First-principles data

formula  space group  system  observed  theory  result
Tl2P2S6  Immm  temperature: 600, carriers: holes, doping: 19  -  r2SCAN's bands with HSE06's correction to the gap (with spin-orbit coupling)  calculated band gap with spin-orbit coupling 2.63 eV
triclinic Mn6O12Rb  P-1, #2  -  -  HSE06 hybrid DFT  calculated band gap with spin-orbit coupling 1.47 eV
zincblende magnesium telluride  -  temperature: 600, carriers: electrons, doping: 19  MgTe (F-43m): band gap = 3.6 eV  r2SCAN's bands with HSE06's correction to the gap (with spin-orbit coupling)  calculated band gap with spin-orbit coupling 3.02 eV
tetragonal ordered BaZr0.75Ti0.25O3  P4/mmm, #123  -  -  HSE06 hybrid DFT  calculated band gap with spin-orbit coupling 3.37 eV; density 6.20 g/cm³; energy above competing phases 13 meV/atom
Ba3Sc2O6  I4/mmm  -  -  derived from HSE06 and from r2SCAN's bands fitted to HSE06's (with spin-orbit coupling)  calculated band gap with spin-orbit coupling 3.43 eV
tetragonal ordered Ba0.25Sr0.75ZrO3  I4mm, #107  -  -  r2SCANh  calculated band gap with spin-orbit coupling 4.66 eV; density 5.60 g/cm³; energy above competing phases 26 meV/atom
BiAuO2  P21/m  gap: HSE06, wavelength: 633, thickness: 500  -  HSE06 (with r2SCAN's spin-orbit coupling added)  calculated band gap with spin-orbit coupling 1.59 eV; calculated excess of the least direct gap over the band gap with spin-orbit coupling 0.64 eV
tetragonal Ce7O16Zr  P4/mmm, #123  -  -  HSE06 hybrid DFT  calculated band gap with spin-orbit coupling 3.36 eV